Computed values

KAgZrF6 (space group P312) by PET-MAD-S 1.6 (machine-learned potential) (remark: without LO-TO splitting) => highest zone-center phonon frequency 564 cm⁻¹
GaAl2BSb4 (space group Amm2) by B1WC => calculated band gap 0.5 eV
Mg₄IrCu (space group I422, No. 97) by vdW-DF-cx (remark: without LO-TO splitting) => highest zone-center phonon frequency 323 cm⁻¹
LaInSi (space group P6₃/mmc, No. 194) by HSE06 => lowest optical phonon at the zone centre (negative if imaginary) -83.14 cm⁻¹
Li₃AsO₄ (space group I4̄2m, No. 121) by optB86b-vdW => formation energy -2.1 eV per atom [measured: Li3AsO4 (Pmn21): formation enthalpy -1702 kJ/mol (298 K, Barin's thermochemical tables)]
Cu3ZnAl2 (space group P4/mmm) by PBEsol => resistivity times mean free path, ρλ (along c) 13.74 10⁻¹⁶ Ω m²
CdSn3O4 (space group Amm2), +1% biaxial strain in the (001) plane by vdW-DF2 => volume 21 Å³ per atom
MgCdHg₂Se₄ (space group I4̄2m, No. 121) by PET-OMAD-S (machine-learned potential) => elastic constant C44 21.18 GPa, Poisson's ratio (Hill average) 0.368, longitudinal speed of sound in a polycrystal 3.287 km/s, transverse speed of sound in a polycrystal 1.503 km/s, elastic Debye temperature 166.2 K
SrNi₂Si₂ (space group I4/mmm, No. 139) by HSE06 => volume 17 Å³ per atom
Cd₃HgS₃Se (space group Pm, No. 6) by PBEsol => bulk modulus 58 GPa
TiPt₄ (space group I4/m, No. 87) by PBEsol => elastic Debye temperature 308.7 K
MgTiPtIr (space group F-43m) by HSE06 (remark: doubtful: the cell is unstable against strain in DFT) => elastic constant C11 72.11 GPa, elastic constant C12 257.5 GPa, elastic constant C44 104.2 GPa